Relaxed structures from a DFT study of Mn on Cd's site in CdTe (F-43m)

They can include metastable forms and reference structures, such as a clean host or a free molecule. Learned potentials proposed many of the starting structures, and made any amorphous part.

A periodic cell (Cd26MnTe27, charge +3, net moment 4 μB), relaxed in HSE06:
54
Lattice="9.7754 0 -9.7754 0 9.7754 -9.7754 9.7754 9.7754 0" pbc="T T T"
Te 11.355 11.338 -17.97
Te 14.663 14.645 -17.926
Te 17.946 17.956 -17.937
Cd 9.787 6.539 -16.275
Cd 13.028 9.8 -16.291
Cd 9.775 13.032 -16.289
Cd 16.295 13.048 -16.298
Te 11.408 8.143 -14.65
Te 14.663 11.396 -14.661
Te 11.406 14.645 -14.662
Te 17.922 14.645 -14.664
Te 14.663 17.899 -14.664
Te 8.145 11.402 -14.648
Cd 6.517 6.517 -13.032
Cd 13.038 6.528 -13.024
Cd 9.768 9.787 -13.017
Cd 16.296 9.794 -13.034
Cd 13.032 13.048 -13.027
Te 11.402 4.87 -11.401
Te 8.14 8.123 -11.405
Te 14.662 8.14 -11.402
Te 17.965 11.342 -11.363
Te 4.896 11.4 -11.407
Te 11.402 11.391 -11.399
Te 14.663 14.646 -11.398
Te 8.152 14.668 -11.398
Te 11.381 17.957 -11.389
Cd 6.522 3.259 -9.76
Cd 3.264 6.543 -9.769
Cd 9.775 6.529 -9.775
Cd 16.293 6.542 -9.77
Cd 6.524 9.787 -9.78
Cd 13.025 9.785 -9.772
Cd 9.772 13.048 -9.776
Mn 9.772 19.515 -9.778
Te 8.146 11.39 -8.15
Te 11.395 14.667 -8.155
Te 8.152 4.87 -8.146
Te 4.889 8.144 -8.144
Te 11.405 8.123 -8.145
Te 14.652 11.395 -8.145
Cd 6.506 0.032 -6.494
Cd 3.26 3.292 -6.522
Cd 6.517 6.526 -6.52
Cd 13.035 6.52 -6.519
Cd 9.777 9.786 -6.529
Te 4.885 4.886 -4.888
Te 8.143 8.138 -4.896
Te 11.405 11.398 -4.906
Cd 3.276 0.033 -3.276
Cd 0.014 3.259 -3.259
Cd 6.519 3.294 -3.251
Cd 9.774 6.539 -3.269
Cd 3.256 3.257 -0.001

A periodic cell (Cd26MnTe27, charge +1, net moment 4 μB), relaxed in HSE06:
54
Lattice="9.7754 0 -9.7754 0 9.7754 -9.7754 9.7754 9.7754 0" pbc="T T T"
Cd 13.027 13.03 -19.542
Te 11.357 11.347 -17.969
Te 14.66 14.656 -17.924
Te 17.939 17.946 -17.939
Cd 9.778 6.542 -16.287
Cd 13.029 9.801 -16.295
Cd 9.784 13.031 -16.298
Cd 16.295 13.052 -16.292
Te 11.413 8.142 -14.657
Te 8.152 11.397 -14.651
Te 14.663 11.408 -14.663
Te 11.403 14.656 -14.667
Te 17.924 14.659 -14.66
Te 14.663 17.92 -14.665
Cd 9.772 3.259 -13.028
Cd 6.515 6.529 -13.035
Cd 9.781 9.778 -13.021
Cd 16.297 9.797 -13.029
Cd 13.035 13.052 -13.03
Te 11.407 4.871 -11.406
Te 8.148 8.131 -11.401
Te 14.66 8.139 -11.411
Te 4.899 11.397 -11.396
Te 11.403 11.403 -11.403
Te 17.962 11.355 -11.364
Te 8.149 14.665 -11.401
Te 14.665 14.66 -11.401
Te 11.388 17.946 -11.386
Cd 6.521 3.258 -9.779
Cd 3.261 6.542 -9.77
Cd 9.775 6.512 -9.774
Cd 16.293 6.538 -9.773
Cd 6.529 9.777 -9.767
Cd 13.022 9.774 -9.78
Cd 9.776 13.046 -9.772
Mn 9.77 19.514 -9.781
Te 14.65 11.396 -8.154
Te 8.143 4.87 -8.143
Te 4.892 8.142 -8.136
Te 11.4 8.129 -8.148
Te 8.149 11.401 -8.144
Te 11.402 14.666 -8.148
Cd 6.514 0.037 -6.513
Cd 3.253 3.276 -6.524
Cd 6.516 6.516 -6.512
Cd 13.038 6.527 -6.515
Cd 9.771 9.774 -6.522
Te 4.886 4.868 -4.888
Te 8.139 8.137 -4.889
Te 11.399 11.397 -4.898
Cd 3.265 0.035 -3.261
Cd 3.263 6.517 -3.258
Cd 9.78 6.536 -3.258
Cd 6.524 3.277 -3.25

A periodic cell (Cd26MnTe27, charge +2, net moment 5 μB), relaxed in HSE06:
54
Lattice="9.7754 0 -9.7754 0 9.7754 -9.7754 9.7754 9.7754 0" pbc="T T T"
Te 11.359 11.353 -17.966
Te 14.662 14.649 -17.925
Te 17.942 17.944 -17.939
Cd 9.773 6.54 -16.29
Cd 13.023 9.804 -16.3
Cd 9.784 13.037 -16.295
Cd 16.293 13.05 -16.292
Cd 13.04 16.301 -16.287
Te 11.409 8.137 -14.66
Te 8.149 11.397 -14.653
Te 14.662 11.395 -14.663
Te 11.404 14.649 -14.661
Te 17.923 14.65 -14.663
Te 14.663 17.912 -14.662
Cd 9.773 3.263 -13.028
Cd 6.513 6.523 -13.036
Cd 13.037 6.527 -13.032
Cd 9.776 9.783 -13.026
Cd 16.302 9.804 -13.025
Cd 13.037 13.051 -13.028
Te 11.408 4.871 -11.408
Te 8.145 8.124 -11.404
Te 14.663 8.137 -11.408
Te 4.895 11.397 -11.403
Te 11.402 11.393 -11.402
Te 17.961 11.359 -11.364
Te 14.665 14.649 -11.397
Te 8.148 14.663 -11.403
Te 11.387 17.944 -11.383
Cd 6.526 3.26 -9.773
Cd 13.027 3.259 -9.768
Cd 3.26 6.539 -9.775
Cd 9.777 6.519 -9.775
Cd 16.294 6.541 -9.768
Cd 6.521 9.783 -9.776
Cd 13.03 9.784 -9.774
Cd 9.775 13.053 -9.776
Mn 9.771 19.522 -9.78
Te 8.146 11.392 -8.15
Te 8.145 4.872 -8.14
Te 4.888 8.138 -8.14
Te 11.405 8.124 -8.147
Te 14.655 11.394 -8.146
Te 11.401 14.66 -8.148
Cd 6.515 0.029 -6.509
Cd 3.254 3.281 -6.521
Cd 6.517 6.527 -6.514
Cd 9.775 9.783 -6.523
Te 4.886 4.874 -4.888
Te 8.142 8.137 -4.889
Te 11.402 11.395 -4.897
Cd 3.263 0.03 -3.262
Cd 6.522 3.284 -3.252
Cd 9.783 6.542 -3.257

A periodic cell (Cd26MnTe27, net moment 5 μB), relaxed in DD-RSH-CAM:
54
Lattice="9.7754 0 -9.7754 0 9.7754 -9.7754 9.7754 9.7754 0" pbc="T T T"
Cd 16.297 16.296 -19.547
Te 11.369 11.377 -17.953
Te 14.655 14.659 -17.924
Te 17.933 17.92 -17.923
Cd 9.785 6.52 -16.282
Cd 13.025 9.803 -16.298
Cd 16.291 13.049 -16.291
Te 11.413 8.146 -14.661
Te 8.153 11.402 -14.658
Te 14.662 11.408 -14.663
Te 11.406 14.66 -14.669
Te 17.92 14.661 -14.657
Te 14.663 17.931 -14.663
Cd 9.775 3.265 -13.028
Cd 6.514 6.533 -13.034
Cd 9.781 9.779 -13.029
Cd 16.302 9.802 -13.026
Cd 13.038 13.05 -13.03
Te 11.406 4.889 -11.407
Te 8.146 8.144 -11.402
Te 14.672 8.145 -11.406
Te 4.883 11.399 -11.4
Te 11.41 11.401 -11.405
Te 17.953 11.384 -11.377
Te 8.145 14.653 -11.404
Te 14.67 14.661 -11.401
Te 11.395 17.92 -11.399
Cd 6.529 3.262 -9.777
Cd 13.022 3.26 -9.769
Cd 3.258 6.522 -9.771
Cd 9.776 6.521 -9.774
Cd 6.514 9.778 -9.771
Cd 13.037 9.777 -9.777
Cd 9.775 13.032 -9.774
Mn 9.771 19.513 -9.779
Te 14.667 11.399 -8.152
Te 8.145 4.888 -8.143
Te 4.88 8.146 -8.141
Te 11.403 8.143 -8.149
Te 8.139 11.401 -8.145
Te 11.404 14.652 -8.145
Cd 6.528 0.014 -6.518
Cd 3.263 3.256 -6.518
Cd 9.781 3.263 -6.522
Cd 6.511 6.524 -6.513
Cd 13.039 6.533 -6.514
Cd 9.769 9.777 -6.519
Te 4.886 4.876 -4.888
Te 8.139 8.145 -4.886
Te 11.396 11.4 -4.893
Cd 3.25 0.013 -3.255
Cd 6.514 3.258 -3.255
Cd 3.269 6.525 -3.256
Cd 9.771 6.519 -3.262

A periodic cell (Cd26MnTe27, charge +3), relaxed in DD-RSH-CAM with forces of up to 0.11 eV/Å left:
54
Lattice="9.7754 0 -9.7754 0 9.7754 -9.7754 9.7754 9.7754 0" pbc="T T T"
Te 11.282 11.26 -18.049
Te 18.015 18.044 -18.012
Te 14.664 14.641 -17.934
Cd 9.788 6.546 -16.295
Cd 13.011 9.795 -16.311
Cd 16.293 13.056 -16.29
Cd 13.043 16.295 -16.285
Te 11.404 8.143 -14.656
Te 8.15 11.396 -14.657
Te 14.662 11.384 -14.664
Te 11.393 14.646 -14.657
Te 17.934 14.643 -14.664
Te 14.663 17.908 -14.662
Cd 13.035 6.528 -13.029
Cd 9.769 9.793 -13.026
Cd 16.311 9.792 -13.014
Cd 13.036 13.053 -13.033
Cd 16.287 16.291 -13.042
Te 11.398 4.883 -11.398
Te 8.137 8.123 -11.412
Te 14.66 8.142 -11.401
Te 4.896 11.401 -11.399
Te 11.402 11.384 -11.402
Te 14.659 14.645 -11.39
Te 8.15 14.656 -11.398
Te 18.048 11.261 -11.29
Te 11.314 18.062 -11.306
Cd 6.538 3.245 -9.761
Cd 13.01 3.246 -9.783
Cd 3.254 6.542 -9.751
Cd 9.776 6.55 -9.777
Cd 16.301 6.548 -9.78
Cd 6.524 9.795 -9.783
Cd 13.028 9.795 -9.766
Cd 9.775 13.051 -9.774
Mn 9.776 19.482 -9.782
Te 8.154 4.882 -8.154
Te 4.892 8.147 -8.144
Te 11.411 8.121 -8.14
Te 8.148 11.383 -8.148
Te 14.657 11.396 -8.149
Te 11.395 14.656 -8.149
Cd 6.507 0.032 -6.505
Cd 3.261 3.273 -6.514
Cd 9.763 3.25 -6.532
Cd 6.518 6.525 -6.518
Cd 9.783 9.793 -6.522
Te 4.886 4.886 -4.887
Te 8.146 8.141 -4.892
Te 11.4 11.397 -4.896
Cd 3.277 0.043 -3.273
Cd 6.516 3.275 -3.261
Cd 0.014 3.249 -3.24
Cd 9.761 6.549 -3.245

A periodic cell (Cd26MnTe27, charge +1, net moment 2 μB), relaxed in DD-RSH-CAM with forces of up to 0.11 eV/Å left:
54
Lattice="9.7754 0 -9.7754 0 9.7754 -9.7754 9.7754 9.7754 0" pbc="T T T"
Cd 13.036 13.023 -19.527
Te 11.376 11.353 -17.95
Te 14.668 14.661 -17.927
Te 17.927 17.967 -17.937
Cd 9.768 6.562 -16.298
Cd 13.045 9.782 -16.278
Cd 9.797 13.024 -16.289
Cd 16.303 13.058 -16.294
Cd 13.037 16.292 -16.291
Te 14.661 11.418 -14.664
Te 11.401 14.661 -14.66
Te 17.936 14.666 -14.665
Te 14.664 17.912 -14.662
Te 11.413 8.133 -14.646
Te 8.149 11.404 -14.645
Cd 6.517 6.513 -13.031
Cd 13.022 6.492 -13.019
Cd 9.779 9.775 -13.02
Cd 19.535 13.018 -13.028
Cd 13.032 13.059 -13.022
Te 11.398 4.841 -11.397
Te 8.147 8.124 -11.402
Te 14.649 8.13 -11.412
Te 17.952 11.337 -11.375
Te 4.903 11.402 -11.399
Te 11.401 11.408 -11.402
Te 8.153 14.685 -11.398
Te 14.66 14.666 -11.387
Te 11.389 17.965 -11.399
Cd 9.773 6.502 -9.776
Cd 3.251 6.562 -9.781
Cd 16.302 6.557 -9.765
Cd 6.529 9.775 -9.77
Cd 13.022 9.774 -9.781
Cd 16.3 13.016 -9.793
Cd 9.776 13.056 -9.774
Mn 9.774 19.54 -9.777
Te 8.152 4.84 -8.153
Te 11.4 8.123 -8.15
Te 14.647 11.399 -8.153
Te 11.396 14.686 -8.153
Te 4.902 8.134 -8.137
Te 8.148 11.407 -8.149
Cd 6.506 0.039 -6.502
Cd 3.244 3.29 -6.532
Cd 6.529 6.492 -6.531
Cd 9.769 9.773 -6.528
Te 4.885 4.87 -4.889
Te 8.137 8.129 -4.903
Te 11.398 11.399 -4.904
Cd 3.272 0.038 -3.27
Cd 9.787 6.555 -3.252
Cd 6.507 9.773 -3.269
Cd 6.53 3.292 -3.242

A periodic cell (Cd26MnTe27, charge +2, net moment 1 μB), relaxed in DD-RSH-CAM:
54
Lattice="9.7754 0 -9.7754 0 9.7754 -9.7754 9.7754 9.7754 0" pbc="T T T"
Cd 16.294 16.307 -19.536
Te 11.33 11.348 -17.98
Te 14.652 14.643 -17.928
Te 17.945 17.941 -17.934
Cd 9.775 6.53 -16.281
Cd 13.007 9.805 -16.311
Cd 16.288 13.038 -16.295
Te 11.402 8.144 -14.663
Te 8.145 11.402 -14.655
Te 14.661 11.387 -14.663
Te 11.402 14.646 -14.666
Te 17.923 14.644 -14.659
Te 14.664 17.913 -14.663
Cd 6.519 6.519 -13.029
Cd 13.044 6.539 -13.029
Cd 9.774 9.783 -13.024
Cd 16.319 9.805 -13.014
Cd 13.036 13.038 -13.032
Te 11.407 4.885 -11.406
Te 8.143 8.135 -11.405
Te 14.675 8.146 -11.398
Te 4.883 11.402 -11.405
Te 11.404 11.398 -11.4
Te 17.986 11.363 -11.351
Te 14.671 14.644 -11.396
Te 8.151 14.671 -11.399
Te 11.385 17.944 -11.39
Cd 13.009 3.247 -9.77
Cd 6.541 3.254 -9.765
Cd 3.261 6.533 -9.783
Cd 9.776 6.527 -9.774
Cd 6.519 9.783 -9.778
Cd 13.032 9.783 -9.773
Cd 9.773 13.041 -9.778
Mn 9.771 19.506 -9.778
Te 4.876 8.147 -8.15
Te 11.396 14.67 -8.155
Te 8.147 4.885 -8.141
Te 11.407 8.135 -8.145
Te 8.145 11.398 -8.15
Te 14.666 11.399 -8.146
Cd 6.522 0.017 -6.506
Cd 3.261 3.285 -6.524
Cd 9.773 3.257 -6.521
Cd 6.512 6.54 -6.516
Cd 13.034 6.519 -6.518
Cd 9.776 9.782 -6.526
Te 4.886 4.887 -4.889
Te 8.149 8.144 -4.885
Te 11.406 11.401 -4.899
Cd 3.263 0.019 -3.263
Cd 9.782 6.532 -3.262
Cd 0.016 3.261 -3.249
Cd 6.519 3.283 -3.247

A periodic cell (Cd26MnTe27, charge +3, net moment 4 μB), relaxed in DD-RSH-CAM with forces of up to 0.10 eV/Å left:
54
Lattice="9.7754 0 -9.7754 0 9.7754 -9.7754 9.7754 9.7754 0" pbc="T T T"
Te 11.378 11.369 -17.947
Te 14.663 14.645 -17.924
Te 17.92 17.927 -17.909
Cd 9.783 6.534 -16.272
Cd 13.031 9.802 -16.288
Cd 9.778 13.037 -16.285
Cd 16.294 13.049 -16.297
Te 11.409 8.142 -14.65
Te 14.663 11.399 -14.662
Te 11.408 14.645 -14.662
Te 17.92 14.645 -14.664
Te 14.663 17.896 -14.664
Te 8.143 11.403 -14.647
Cd 13.038 6.528 -13.024
Cd 9.769 9.787 -13.019
Cd 16.294 9.797 -13.036
Cd 13.033 13.049 -13.027
Cd 16.291 16.29 -13.033
Te 11.403 4.871 -11.403
Te 8.14 8.123 -11.406
Te 14.663 8.139 -11.403
Te 4.896 11.401 -11.408
Te 11.403 11.393 -11.4
Te 17.942 11.375 -11.386
Te 14.663 14.646 -11.4
Te 8.151 14.668 -11.399
Te 11.409 17.927 -11.415
Cd 6.519 3.264 -9.764
Cd 13.035 3.262 -9.774
Cd 3.268 6.538 -9.774
Cd 9.775 6.526 -9.775
Cd 16.29 6.537 -9.766
Cd 6.522 9.786 -9.779
Cd 13.027 9.784 -9.772
Cd 9.773 13.048 -9.776
Mn 9.772 19.514 -9.779
Te 11.397 14.666 -8.153
Te 8.15 4.871 -8.144
Te 4.889 8.142 -8.143
Te 11.406 8.123 -8.145
Te 8.146 11.392 -8.15
Te 14.652 11.396 -8.144
Cd 6.503 0.028 -6.491
Cd 3.259 3.292 -6.523
Cd 6.517 6.526 -6.52
Cd 13.036 6.518 -6.518
Cd 9.777 9.785 -6.528
Te 4.885 4.886 -4.888
Te 8.142 8.137 -4.896
Te 11.406 11.399 -4.906
Cd 3.279 0.029 -3.279
Cd 0.009 3.264 -3.262
Cd 6.519 3.294 -3.25
Cd 9.778 6.534 -3.272

A periodic cell (Cd26MnTe27, charge +1, net moment 4 μB), relaxed in DD-RSH-CAM with forces of up to 0.13 eV/Å left:
54
Lattice="9.7754 0 -9.7754 0 9.7754 -9.7754 9.7754 9.7754 0" pbc="T T T"
Cd 13.032 13.034 -19.542
Te 11.378 11.368 -17.947
Te 14.659 14.656 -17.922
Te 17.915 17.927 -17.915
Cd 9.777 6.537 -16.283
Cd 13.035 9.8 -16.29
Cd 9.783 13.034 -16.293
Cd 16.295 13.053 -16.292
Te 11.414 8.141 -14.656
Te 14.663 11.411 -14.663
Te 11.406 14.655 -14.668
Te 17.921 14.659 -14.66
Te 14.663 17.918 -14.665
Te 8.151 11.399 -14.65
Cd 9.772 3.263 -13.033
Cd 6.514 6.529 -13.036
Cd 9.78 9.778 -13.022
Cd 16.292 9.796 -13.034
Cd 13.035 13.053 -13.03
Te 11.408 4.872 -11.407
Te 8.148 8.131 -11.402
Te 14.659 8.139 -11.412
Te 4.901 11.398 -11.397
Te 11.403 11.403 -11.403
Te 17.941 11.377 -11.385
Te 8.148 14.664 -11.402
Te 14.666 14.66 -11.403
Te 11.412 17.927 -11.41
Cd 6.516 3.261 -9.778
Cd 3.266 6.537 -9.771
Cd 9.775 6.511 -9.774
Cd 16.288 6.533 -9.772
Cd 6.529 9.778 -9.768
Cd 13.022 9.774 -9.78
Cd 9.776 13.047 -9.772
Mn 9.769 19.513 -9.782
Te 14.648 11.397 -8.153
Te 8.142 4.871 -8.142
Te 4.894 8.141 -8.135
Te 11.4 8.129 -8.148
Te 8.149 11.401 -8.144
Te 11.402 14.666 -8.147
Cd 6.509 0.036 -6.507
Cd 3.253 3.276 -6.524
Cd 6.515 6.515 -6.512
Cd 13.039 6.527 -6.514
Cd 9.772 9.774 -6.521
Te 4.886 4.868 -4.888
Te 8.138 8.136 -4.89
Te 11.4 11.398 -4.9
Cd 3.271 0.034 -3.267
Cd 3.263 6.516 -3.259
Cd 9.781 6.532 -3.262
Cd 6.524 3.276 -3.249

A periodic cell (Cd26MnTe27, charge +2, net moment 5 μB), relaxed in DD-RSH-CAM with forces of up to 0.13 eV/Å left:
54
Lattice="9.7754 0 -9.7754 0 9.7754 -9.7754 9.7754 9.7754 0" pbc="T T T"
Te 11.38 11.375 -17.944
Te 14.662 14.649 -17.923
Te 17.917 17.925 -17.915
Cd 9.772 6.536 -16.285
Cd 13.028 9.803 -16.295
Cd 9.783 13.041 -16.29
Cd 16.294 13.05 -16.292
Cd 13.04 16.301 -16.287
Te 11.41 8.136 -14.659
Te 8.147 11.398 -14.651
Te 14.661 11.399 -14.663
Te 11.407 14.649 -14.661
Te 17.921 14.649 -14.663
Te 14.663 17.909 -14.662
Cd 9.774 3.267 -13.033
Cd 6.512 6.523 -13.036
Cd 13.038 6.526 -13.033
Cd 9.776 9.783 -13.026
Cd 16.297 9.803 -13.03
Cd 13.037 13.051 -13.028
Te 11.409 4.872 -11.408
Te 8.145 8.123 -11.404
Te 14.662 8.136 -11.409
Te 4.897 11.398 -11.405
Te 11.403 11.393 -11.402
Te 17.94 11.381 -11.386
Te 14.666 14.649 -11.399
Te 8.148 14.663 -11.404
Te 11.412 17.925 -11.407
Cd 6.521 3.264 -9.773
Cd 13.032 3.264 -9.769
Cd 3.264 6.535 -9.776
Cd 9.776 6.518 -9.775
Cd 16.29 6.537 -9.767
Cd 6.521 9.783 -9.776
Cd 13.03 9.783 -9.774
Cd 9.774 13.053 -9.776
Mn 9.77 19.521 -9.78
Te 8.144 4.873 -8.139
Te 4.889 8.137 -8.139
Te 11.405 8.123 -8.146
Te 8.146 11.393 -8.15
Te 14.653 11.395 -8.145
Te 11.402 14.659 -8.147
Cd 6.509 0.028 -6.503
Cd 3.254 3.281 -6.521
Cd 6.516 6.527 -6.514
Cd 9.775 9.783 -6.523
Te 4.886 4.874 -4.888
Te 8.142 8.136 -4.89
Te 11.403 11.396 -4.899
Cd 3.269 0.028 -3.268
Cd 6.522 3.284 -3.252
Cd 9.784 6.538 -3.262
